Computed values

Formula & Space group & System & Theory & Remark & Result & observed \\
\hline
Rb2BaSnTe4 & P21/c & - & r2SCANh & - & computed band gap 2.15 eV & - \\
HfO2Ti & Imm2 & - & r2SCAN+U with the gap of HSE06, with independent particles & - & film's extinction coefficient k at 365 nm 2.57; film's refractive index n at 365 nm 2.75 & - \\
siliceous ferrierite (O2Si) & Immm & - & r2SCAN & - & volume 18.8 Å³/atom & O2Si (P3221): volume = 12.56 Å³/atom (diffraction) \\
NTi2 & Pbcn & - & PBEsol & - & bulk modulus 213 GPa & - \\
Cu4WO5 & I-4 & (100) surface & r2SCAN+U & - & ionization energy 4.96 eV & - \\
CeHfO6Ta & P312 & temperature: 300, mass of: Ta, mass: 92.9 & Boltzmann equation in r2SCAN, with Ta's mass set to 92.9 & without scattering by spins & lattice thermal conductivity along b at 300 K by the Boltzmann equation in r2SCAN, with one element's mass changed 5.66 W/(m K); lattice thermal conductivity along c at 300 K by the Boltzmann equation in r2SCAN, with one element's mass changed 4.34 W/(m K) & - \\
Al4NaO27Re4W3 & Pc & - & r2SCAN & - & transmittance of daylight through a film 10 nm thick 96 %; plasmonic quality −ε1/ε2 at 633 nm 2.83; reflectance at 633 nm 37 %; contrast of the reflectance between polarisations at 633 nm 76 points; mean ε2 of the transitions between bands from 800 to 2500 nm 6.0; mean absorption of a small sphere in water from 700 to 1350 nm 31.7 μm² per μm³ & - \\
CF7N & P2_1/c & - & HSE06+D3 & - & energy of formation -1.34 eV/atom & - \\
La2S4Sn & I-42d & - & r2SCAN+rVV10 & - & net moment 0.00 μB/atom & - \\
Br3CsTl & Fm-3m & (111) surface & r2SCAN+rVV10 & - & ionization energy 5.05 eV & - \\
AsPPd & Cc & - & r2SCAN & - & volume 18.4 Å³/atom & - \\
Ba2HgMn2O9Sr2 & P321 & (01-11) surface & r2SCAN+U & may be polar & surface energy 0.99 J/m2 & - \\
C4MoSc2V & R-3m & - & r2SCAN & - & bulk modulus 231 GPa & - \\
B2MgO6Ti & R-3 & (2-1-16) surface & r2SCAN+U & - & surface energy 1.07 J/m2 & - \\
Cu3O4Sr & Pm-3n & element: Sr & harmonic phonons in HSE06 (with PBEsol+U's Born charges) & - & lowest optical phonon at Γ (negative if imaginary) by HSE06 157 cm⁻¹; highest phonon at Γ without the LO shift by HSE06 554 cm⁻¹; lowest phonon among the waves that double the cell (negative if imaginary) by HSE06 86 cm⁻¹; most imaginary phonon (negative, or 0 if there is none) by HSE06 0 cm⁻¹; top of the phonon spectrum by HSE06 556 cm⁻¹; mean phonon frequency by HSE06 306 cm⁻¹ & - \\
wurtzite BeTe & - & - & HSE06 & with a line 93% as strong at 451 cm⁻¹ & frequency of the strongest Raman line in HSE06 469 cm⁻¹ & - \\
Ti5HgB8 & Pmmm & - & r2SCAN & - & phonon-limited resistivity at 300 K 25.0 μΩ cm & - \\
Sb3Se6Y & Pmn2_1 & (010) surface & r2SCAN & - & surface energy 0.10 J/m2 & - \\
VMoO5F & Pc & - & r2SCAN & - & shear modulus 35 GPa; Young's modulus 80 GPa & - \\
Mo4PbRe2Se8 & P-1 & - & r2SCAN, on the structure from r2SCAN+rVV10 & - & electronic permittivity in r2SCAN 15.51 & - \\
HgMo3Se6 & P-3m1 & - & r2SCAN+rVV10 with the gap of HSE06, with independent particles & - & highest principal refractive index at 1550 nm 4.34 & - \\
delafossite AgCoO2 & R-3m & - & r2SCAN+U & - & shear modulus 59 GPa; Young's modulus 160 GPa & - \\
Bi6ZrTe5 & P-3m1 & - & r2SCAN+rVV10 & - & volume 34.4 Å³/atom & - \\
Gd2O7Te2 & Fd-3m & (331) surface & r2SCAN & - & surface energy 0.04 J/m2 & - \\
BaNi2P2 & I4/mmm & - & r2SCAN & - & net moment 0.00 μB/atom & - \\
CNScTa & P4/mmm & - & r2SCAN & - & energy of formation -1.39 eV/atom & - \\
BaBi2Li2Na2 & R-3m & (0001) surface & r2SCAN+rVV10 & - & ionization energy 2.63 eV & - \\
Ge2TeS & R3m & - & r2SCAN+rVV10 & - & net moment 0.00 μB/atom & - \\
Al2As4MgSn & I-4 & - & HSE06 & - & computed band gap 1.51 eV & - \\
O7P2V2 & C2/c & - & a learned potential, at 300 K with vibrations, on a structure that the potential relaxed and DFT didn't & - & volume at 300 K with vibrations by a learned potential 11.11 Å³ per atom & - \\
rutile-type Br2Ca & - & - & HSE06 & - & computed band gap 5.69 eV & - \\
Be3PdTe4 & P-4m2 & - & r2SCAN+rVV10 & - & energy of formation -0.40 eV/atom & - \\